According to PET-OMAD-S (machine-learned potential), Sc2In3GaN6 (space group C2/m, monoclinic) has a G_H of 98.90 GPa, a VRH-averaged elastic modulus E of 251.2 GPa, a Hill-averaged Poisson ratio of 0.270, an aggregate compressional wave velocity V_P of 6.689 km/s, a shear sound speed (polycrystalline) of 3.753 km/s and a Debye temperature from elastic wave velocities of 549.5 K.

According to hybrid DFT (HSE06), MgZn3SSe3 (space group P3m1) has a calculated min. direct gap of 2.738 eV.

According to DFT (PBEsol), Ti4NiPd (space group Cmmm, orthorhombic) (lattice parameters set to Ti4PdAu values) has a density of states N(E) averaged over approximately E_F ± 0.2 eV of 0.918 states/eV per atom.

According to DFT (PBEsol), In4GeS3 (space group I4/mmm, tetragonal) has a lowest zone-centre optic mode frequency (negative when imaginary) of 48.95 cm⁻¹.

According to HSE12, W3Rh5 (space group Amm2) has a cell volume per atom of 14.1 A^3/atom.

According to hybrid DFT (HSE06), MnGa4 (space group Im-3m, cubic) (4 GPa) has a density of states N(E) averaged over approximately E_F ± 0.4 eV of 0.205 states/eV per atom, a max. Γ phonon freq. (computed cell) of 354.7 cm⁻¹ and a maximum local spin moment of 2.732 μ_B. As measured, MnGa4 (cubic PtHg4 type, Im-3m) at ambient pressure has an ordered moment of 0.8 μB (for Mn, 1.5 K, neutron powder diffraction).

According to vdW-DF3-opt2, MoIrGe (space group F-43m, cubic) has a cell volume per atom of 17.2 A^3/atom.

According to hybrid DFT (HSE06), Ti3ZnC (space group P63/mmc) (remark: without LO-TO splitting) has a highest phonon wavenumber at q = 0 (without LO–TO splitting) of 789 cm⁻¹.

According to DFT (r2SCAN), NaAl2S3I (space group Cm, monoclinic) ((001) in-plane biaxial strain of -2.25%, no out-of-plane cell relaxation) has an elastic strain energy of 7.061 meV per atom and an average in-plane stress (tensile positive) of -1.986 GPa.

At the DFT (PBEsol) level, Ga2AlPBi2 (space group I-4m2, tetragonal) shows a lowest zone-centre optic mode frequency (negative when imaginary) of 32.91 cm⁻¹.

At the DFT (r2SCAN) level, Ta3Ga3B (space group Imm2, orthorhombic) shows a ρ of 12.39 g/cm^3, an average nearest-neighbor distance of 2.350 Å, a length of lattice vector a of 3.431 Å, a unit-cell edge length b of 3.725 Å, a cell length c of 16.00 Å and a mean B–neighbor distance (2 nearest neighbors) of 2.111 Å.

At the hybrid DFT (HSE06) level, wurtzite AlN (space group P63mc) (+1.5% shear strain between [0001] and [1-100]) shows a calculated min. direct gap of 5.634 eV, an elastic strain energy of 0.892 meV per atom and a τ of 1.847 GPa. As measured, unstrained AlN (2H, P63mc) has a band gap of 6.2 eV (300 K).

According to DFT (PBEsol), Au3Cu (space group I4/mmm, tetragonal) (under biaxial strain of +1.2% in the (100) plane) has a density of states N(E) averaged over approximately E_F ± 0.2 eV of 0.269 states/eV per atom, a mean carrier speed at the Fermi energy of 11.25 10⁵ m/s, an elastic strain energy of 0.214 meV per atom and an average in-plane stress (tensile positive) of 0.327 GPa.

At the DFT (PBEsol) level, CrMnAl (space group I4mm, tetragonal) (remark: without LO-TO splitting) shows a highest phonon wavenumber at q = 0 (without LO–TO splitting) of 427 cm⁻¹.

According to SevenNet-l3i5 (machine-learned potential), Sc4InGaC2 (space group P-6m2, hexagonal) has a lowest zone-centre optic mode frequency (negative when imaginary) of 62.00 cm⁻¹.

According to DFT (r2SCAN), YBaCuFeO5 (space group P4mm, tetragonal) (-1% [001] uniaxial strain) (remark: not the ground state) has a length of lattice vector a of 3.872 Å, a cell length c of 7.674 Å, a ρ of 6.144 g/cm^3, an average nearest-neighbor distance of 2.070 Å, a minimum distance from O to its nearest neighbors of 1.831 Å and a first-shell O bond distance (max.) of 1.994 Å. Experimentally, unstrained YBaCuFeO5 (P4mm) has a = 3.871, c = 7.663 Å (powder XRD).